Simulation summary

We ran LDA on Ti6InPb (P-6m2) (-3% biaxial strain in the (11-20) plane) and found that its average volume per atom is 17.0 Å3/atom.
In experiments on CdS (P63mc), the volume is 25.12 Å³/atom (diffraction). We ran SevenNet-0+D3(BJ) (machine-learned potential) on wurtzite cadmium sulfide (P63mc, hexagonal) and found that its average volume per atom is 25.3 Å3/atom.